Computed values

sodium tin phosphide Na₈SnP₄ (Fd-3m, No. 227) by r2SCAN meta-GGA (remark: without LO-TO splitting) => maximum zone-center phonon frequency (no LO-TO splitting) 299 cm^-1
SrGe6N8 (Imm2) by r2SCAN meta-GGA (remark: without LO-TO splitting) => maximum zone-center phonon frequency (no LO-TO splitting) 901 cm^-1
BrCa₂FeO₃ (P4/nmm, No. 129) by r2SCAN+U+rVV10 (remark: without LO-TO splitting) => maximum zone-center phonon frequency (no LO-TO splitting) 703 cm^-1
scandium iron carbide ScFeC₂ (P4/nmm, No. 129) by r2SCAN meta-GGA (remark: without LO-TO splitting) => maximum zone-center phonon frequency (no LO-TO splitting) 1273 cm^-1
bismuth aluminum oxide BiAlO₃ (Pnma, No. 62) by r2SCAN meta-GGA (remark: has imaginary modes; without LO-TO splitting) => maximum zone-center phonon frequency (no LO-TO splitting) 715 cm^-1
O₂Tb₂Te (I4/mmm, No. 139) by r2SCAN meta-GGA (remark: without LO-TO splitting) => maximum zone-center phonon frequency (no LO-TO splitting) 520 cm^-1
orthorhombic GeN₂Zn (Pna2₁, No. 33) by r2SCAN meta-GGA (remark: without LO-TO splitting) => maximum zone-center phonon frequency (no LO-TO splitting) 785 cm^-1 [observed: highest zone-centre phonon 785.9 cm⁻¹ (single crystal, polarized micro-Raman)]
Ag₃SbSe₄ (I-42m, No. 121) by r2SCAN+rVV10 (remark: has imaginary modes; without LO-TO splitting) => maximum zone-center phonon frequency (no LO-TO splitting) 228 cm^-1
H₂KO₆P₂V (Cmc2₁, No. 36) by r2SCAN+U (remark: without LO-TO splitting) => maximum zone-center phonon frequency (no LO-TO splitting) 2557 cm^-1
Al2SiSe (I-42d) by r2SCAN meta-GGA (remark: without LO-TO splitting) => maximum zone-center phonon frequency (no LO-TO splitting) 476 cm^-1
RaAc2PtO5 (P4/mbm) by r2SCAN meta-GGA (remark: without LO-TO splitting) => maximum zone-center phonon frequency (no LO-TO splitting) 661 cm^-1
AuCuS₃Se (P2₁/m, No. 11) by r2SCAN meta-GGA (remark: without LO-TO splitting) => maximum zone-center phonon frequency (no LO-TO splitting) 442 cm^-1
Cs2RbIrCl6 (Fm-3m) by r2SCAN+rVV10 (remark: without LO-TO splitting) => maximum zone-center phonon frequency (no LO-TO splitting) 349 cm^-1
C₂H₁₂FeN₁₀O₆ (P-1, No. 2) by r2SCAN+rVV10 (remark: without LO-TO splitting) => maximum zone-center phonon frequency (no LO-TO splitting) 3343 cm^-1
YTiGe (I4/mmm) by r2SCAN meta-GGA (remark: without LO-TO splitting) => maximum zone-center phonon frequency (no LO-TO splitting) 251 cm^-1
CuMgRhF6 (P42nm) by r2SCAN meta-GGA (remark: without LO-TO splitting) => maximum zone-center phonon frequency (no LO-TO splitting) 528 cm^-1
Mg2CdO3 (Cc) by r2SCAN meta-GGA (remark: without LO-TO splitting) => maximum zone-center phonon frequency (no LO-TO splitting) 558 cm^-1
Na5OsO6 (C2/m) by r2SCAN meta-GGA (remark: without LO-TO splitting) => maximum zone-center phonon frequency (no LO-TO splitting) 737 cm^-1
cesium holmium bromide Cs₃Ho₂Br₉ (R-3c, No. 167) by r2SCAN+rVV10 (remark: without LO-TO splitting) => maximum zone-center phonon frequency (no LO-TO splitting) 198 cm^-1
AlB₆O₁₈Sr₆Y (R-3, No. 148) by r2SCAN meta-GGA (remark: without LO-TO splitting) => maximum zone-center phonon frequency (no LO-TO splitting) 1338 cm^-1
Mg2Nb2O7 (P-1) by r2SCAN meta-GGA (remark: without LO-TO splitting) => maximum zone-center phonon frequency (no LO-TO splitting) 924 cm^-1
manganese vanadium selenide Mn₃VSe₄ (P-43m, No. 215) by r2SCAN+U+rVV10 (remark: without LO-TO splitting) => maximum zone-center phonon frequency (no LO-TO splitting) 285 cm^-1
EuKPS₄ (Pnma, No. 62) by r2SCAN+rVV10 (remark: has imaginary modes; without LO-TO splitting) => maximum zone-center phonon frequency (no LO-TO splitting) 579 cm^-1
Ni₁₆Si₇Ta₆ G phase by r2SCAN meta-GGA (remark: without LO-TO splitting) => maximum zone-center phonon frequency (no LO-TO splitting) 459 cm^-1
nickel palladium fluoride NiPdF₆ (R-3, No. 148) by r2SCAN+U (remark: without LO-TO splitting) => maximum zone-center phonon frequency (no LO-TO splitting) 577 cm^-1
SrTaAsO6 (P312) by r2SCAN meta-GGA (remark: without LO-TO splitting) => maximum zone-center phonon frequency (no LO-TO splitting) 768 cm^-1
silver manganese tin selenide AgMn₂SnSe₄ (I-42m, No. 121) by r2SCAN+rVV10 (remark: has imaginary modes; without LO-TO splitting) => maximum zone-center phonon frequency (no LO-TO splitting) 212 cm^-1
Ti4GeSi7 (P-1) by r2SCAN meta-GGA (remark: without LO-TO splitting) => maximum zone-center phonon frequency (no LO-TO splitting) 454 cm^-1
FO₃SbSe (P2₁/m, No. 11) by r2SCAN+rVV10 (remark: has imaginary modes; without LO-TO splitting) => maximum zone-center phonon frequency (no LO-TO splitting) 851 cm^-1
InAsSe3 (Cmc21) by r2SCAN+rVV10 (remark: without LO-TO splitting) => maximum zone-center phonon frequency (no LO-TO splitting) 250 cm^-1
FNaO₄SZn (C2/c, No. 15) by r2SCAN meta-GGA (remark: without LO-TO splitting) => maximum zone-center phonon frequency (no LO-TO splitting) 1144 cm^-1
barium silver oxide BaAg₂O₄ (I4₁/a, No. 88) by r2SCAN meta-GGA (remark: without LO-TO splitting) => maximum zone-center phonon frequency (no LO-TO splitting) 594 cm^-1